Simulation summary

At the DFT-PBEsol level, Na2Ga2SeTe3 (Fmm2) ((010) plane strained biaxially by -1.2%) shows a volume of 26.0 Å³ per atom. According to DFT-PBEsol, Sc2TiZnN (P4/mmm) has a formation energy of -1.02 eV per atom. According to DFT (r2SCAN), AuNiO2 (C2/c) (constrained to the AgNiO2 lattice) has a net magnetic moment of 0.32 μB per atom. At the AM05 level, ZrCo2Sb (P63/mmc) shows a density of states within about 0.2 eV of the Fermi level of 0.891 states/eV per atom. At the hybrid DFT (HSE06) level, LiCuZnHfS4 (P222) (+1% [010] uniaxial strain) shows a calculated band gap of 2.49 eV. According to DFT (r2SCAN), La2CoCuGe2 (P-6m2) has a formation energy of -0.61 eV per atom. At the PET-MAD-S 1.6 (machine-learned potential) level, TlInAl2Po4 (P4/nbm) shows a highest zone-centre vibration of the computed cell of 325.3 cm⁻¹ and an energy relative to the I422 order of -0.092 meV/atom. Experimentally, YOs3B2 (orthorhombic) has a band gap of 0 eV (a metal, no gap). According to hybrid DFT (HSE06), YOs3B2 (P6/mmm) has a calculated band gap of 0.00 eV. At the HSE12 level, CsRb3Gd4O8 (R-3m) shows a bulk modulus of 83 GPa. According to hybrid DFT (HSE06), CsBaBi (P4/nmm) (pressurized to 3 GPa) has a bulk modulus of 22 GPa. At the AM05 level, Ge3Si4C3 (Cm) shows a calculated band gap of 0.00 eV. Experimentally, unstrained Ag3PS4 (Pmn21) has a volume of 21.32 Å³/atom (diffraction). At the hybrid DFT (HSE06) level, Ag3PS4 (I-42m) ((001) plane strained biaxially by -3%) shows a volume of 21.6 Å³ per atom. According to GW (G₀W₀@r²SCAN), C10H10AuN2S8 (P-1) (remark: doubtful) has a calculated smallest direct gap of 0.913 eV. At the DFT-PBEsol level, PuCoC2 (Amm2) ((001) plane strained biaxially by +1.5%) (remark: without LO-TO splitting) shows a highest zone-center phonon frequency of 1206 cm⁻¹. According to MACE-MPA-0 (machine-learned potential), Sc3Hf2ZrRu3Ir3 (Imm2) ((010) plane strained biaxially by -0.75%) has an energy relative to the unstrained cell of 1.871 meV/atom and a mean in-plane stress, positive in tension of -2.383 GPa. At the SevenNet-l3i5 (machine-learned potential) level, Sc5Ag4In (P4/mmm) shows a shear modulus (Hill average) of 18.82 GPa, a Young's modulus (Hill average) of 51.71 GPa, an elastic constant C11 of 82.69 GPa, an elastic constant C12 of 56.86 GPa, an elastic constant C13 of 63.43 GPa and an elastic constant C33 of 81.73 GPa. At the DFT-PBEsol level, FeMnSe3 (Cmc21) shows a calculated band gap of 0.00 eV. According to MACE-MPA-0 (machine-learned potential), Mg2AlSi2 (Immm) has a volume of 18.5 Å³ per atom. At the DFT (LDA) level, ScInSe2 (P-3m1) shows a volume of 23.6 Å³ per atom. According to DFT (LDA), CoNiInSb (Pmma) ((100) plane strained biaxially by -3%) has a volume of 15.8 Å³ per atom. At the DFT (r2SCAN) level, Cs2RbVF6 (P-1) shows a net magnetic moment of 0.20 μB per atom. At the hybrid DFT (HSE06) level, Sc4InAl2N7 (R-3m) (remark: doubtful: it includes the strain energy of another functional's geometry) shows a formation energy of -1.48 eV per atom. According to PET-OMat-S+D3(BJ) (machine-learned potential), AgAuS (C2/c) has a formation energy of -0.02 eV per atom. At the MACE-MPA-0 (machine-learned potential) level, Hf2S (P63/mmc) (ε = -2.4% along [1-100], all other strain components zero) shows an energy relative to the unstrained cell of 8.897 meV/atom and a uniaxial stress, positive in tension of -5.984 GPa. At the DFT (LDA) level, InAl2C (R-3m) shows a density of states within about 0.2 eV of the Fermi level of 0.136 states/eV per atom. According to SOGGA, PtNi3S6 (R32) has a density of states within about 0.4 eV of the Fermi level of 0.579 states/eV per atom. According to BEEF-vdW, HfSnTe4 (P-3m1) has a volume of 34.0 Å³ per atom. As measured, Ca2RuO4 (Pbca) at ambient pressure has a volume of 12.69 Å³/atom (diffraction). At the DFT-PBEsol level, Ca2RuO4 (Cmce) (at 12 GPa) (remark: doubtful) shows a volume of 11.4 Å³ per atom. According to TPSS, InTaO4 (Cmcm) ((001) plane strained biaxially by -2.4%) has a mean electron effective mass of 0.57 electron masses. According to rev-vdW-DF2, Mo3S2Se4 (Cm) has a volume of 19.5 Å³ per atom. At the DFT-PBEsol level, Fe4Pt3Pd (C2/m) shows a formation energy of -0.16 eV per atom. According to hybrid DFT (HSE06), TlHF2 (R-3m) (remark: without LO-TO splitting) has a highest zone-center phonon frequency of 1335 cm⁻¹.